## Cd<sub>2</sub>ZnBeTe<sub>4</sub> in I-4
r²SCAN results
formation energy: -0.53 eV/atom

## T2-MgAl2C2 in P-3m1, C vacancy
the study of a defect (r2SCAN+rVV10, against HSE06's band edges) results
defect's formation energy in mid-gap, under the growth that favours it: 2.31 eV

## Ru2NbSn in I4/mmm, (114) surface
r²SCAN results
surface energy: 1.96 J/m2

## Sc<sub>2</sub>Te<sub>3</sub> in R-3
r²SCAN results
volume: 30.6 Å³/atom
lab value: Sc2Te3 (Fddd): volume = 29.41 Å³/atom (298 K, diffraction)

## NaCl-type MgSe
DD-r2SCANH with spin-orbit coupling results
excess of the least direct gap over the band gap by DD-r2SCANH: 1.02 eV

## Mg<sub>5</sub>Al<sub>3</sub> in P6<sub>3</sub>/mcm
r²SCAN results
magnetic moment: 0.00 μB/atom

## KBeN in Cmce
r²SCAN results
shear modulus: 49 GPa
Young's modulus: 115 GPa

## Be<sub>2</sub>Si<sub>3</sub>CN<sub>4</sub> in F222
a calculation of effective masses (r2SCAN on HSE06's structure, without spin-orbit coupling) results
holes' distance to the next band at their edge: 0.06 eV

## ScTa<sub>4</sub>Ge<sub>3</sub> (100) in I4/mcm
r²SCAN results
surface energy: 2.06 J/m2

## CaSiP<sub>2</sub> in I-42d
r²SCAN results
formation energy: -0.80 eV/atom

## Tl<sub>4</sub>Al<sub>6</sub>SiS<sub>13</sub> in I-4c2
r²SCAN results
magnetic moment: 0.00 μB/atom

## LuCuSe<sub>2</sub> in P3m1
r²SCAN results
volume: 22.3 Å³/atom

## Sc<sub>8</sub>Ti<sub>31</sub>RuN<sub>40</sub> in P4/m
r²SCAN results
density: 5.29 g/cm³
energy above competing phases: 37 meV/atom
cohesive energy: 6.61 eV/atom
states at Fermi level: 0.36 per eV per atom

## Sn<sub>5</sub>O<sub>6</sub> in P2<sub>1</sub>/c
r2SCAN+rVV10 results
density: 6.05 g/cm³
cohesive energy: 4.69 eV/atom

## Ca<sub>3</sub>AlP<sub>3</sub> in P6<sub>3</sub>/m, Ti-on-Al substitution
the study of a defect (r2SCAN, against HSE06's band edges) results
defect's formation energy in mid-gap, under the growth that favours it: 1.73 eV

## Ni<sub>34</sub>Zn<sub>12</sub>N<sub>11</sub> in Amm2
r²SCAN results
formation energy: -0.15 eV/atom

## Au<sub>17</sub>Al<sub>18</sub>S<sub>36</sub>Br in P-6m2
B3LYP results
theoretical band gap with spin-orbit coupling: 3.16 eV
density: 5.72 g/cm³
energy above competing phases: 57 meV/atom

## NaLiPbPt<sub>2</sub>Ir<sub>4</sub>B<sub>7</sub>N<sub>7</sub>Te<sub>12</sub> in P3
r2SCAN+rVV10 results
shear modulus: 24 GPa
Young's modulus: 64 GPa

## CdTe in P42/mnm
r2SCAN+rVV10 results
density: 5.47 g/cm³
energy above competing phases: 55 meV/atom
cohesive energy: 2.38 eV/atom
lab value: CdTe (F-43m): cohesive energy = 2.06 eV per atom (heats of formation); CdTe (cubic, F-43m): density = 5.85 g/cm³

## GeSe<sub>2</sub> in Fdd2
derived from HSE06, and from the study of self-trapping (r2SCAN+rVV10, with the carrier's self-interaction removed), with any spin-orbit correction results
theoretical band gap, with any spin-orbit shift, less the depth of the self-trapped hole's level: 2.02 eV

## kesterite-type Cu<sub>2</sub>ZnSiSe<sub>4</sub>
HSE results
theoretical least direct gap: 1.96 eV
theoretical band gap with spin-orbit coupling: 1.90 eV
density: 5.17 g/cm³
energy above competing phases: -18 meV/atom
lab value: Cu2ZnSiSe4 (orthorhombic wurtz-stannite, Pmn21): density = 5.22 g/cm³ (observed); Cu2ZnSiSe4 (wurtz-stannite, Pmn21): smallest direct gap = 2.35 eV (300 K), band gap = 2.2 eV (300 K, indirect)

## ZnBeTe<sub>2</sub> in I-42d, neutral vacancy on the Zn sublattice, Zn-rich limit
r2SCAN+rVV10 results
formation energy: 2.68 eV

## CsRh<sub>6</sub>Te<sub>2</sub> in P4/mmm
r2SCAN+rVV10 results
shear modulus: 47 GPa
Young's modulus: 117 GPa

## Ga<sub>2</sub>Si<sub>2</sub>O<sub>7</sub> in P2<sub>1</sub>/c
r2SCANh results
formation energy: -2.58 eV/atom

## La4Te3S3 in Pmc21
HSE results
theoretical band gap: 0.74 eV

## Ba<sub>2</sub>Ir<sub>3</sub>O<sub>10</sub> (001) in C2/m
r²SCAN results
work function: 4.90 eV

## Nb<sub>3</sub>VO<sub>6</sub>(SO<sub>4</sub>)<sub>4</sub> (001) in P1
r2SCAN+rVV10 results
semilocal ionisation energy: 9.60 eV
semilocal electron affinity: 7.82 eV

## TlGaO<sub>3</sub> in C2/m
HSE results
theoretical least direct gap: 1.84 eV
theoretical band gap with spin-orbit coupling: 1.77 eV
density: 8.06 g/cm³
energy above competing phases: 28 meV/atom

## AlSi<sub>12</sub>C<sub>12</sub>NH in P-3m1
the single-layer tool (HSE06, on r2SCAN+rVV10's structure) results
band gap of a free layer in HSE06: 1.02 eV

## CsGa<sub>4</sub>O(OH)<sub>3</sub>F<sub>8</sub> (11-1) in Cm
r²SCAN results
surface energy: 0.59 J/m2

## B-Ta2O5 in C2/c
r²SCAN results
elongation of the equilibrium shape: 1.12
flatness of the equilibrium shape: 1.07
share of the equilibrium shape on its main form of face: 27 %
mean surface energy of the equilibrium shape: 1.08 J/m²
formation energy of a 5 nm particle: -2.985 eV per atom
sphericity of the equilibrium shape: 0.92

## Y7Ta9O33 in Cm, ion: Cu, by: interstitial, directions: 1
a learned potential (on structures that it relaxed and DFT didn't) results
migration barrier for interstitial Cu along the easiest path, by a learned potential: 2.49 eV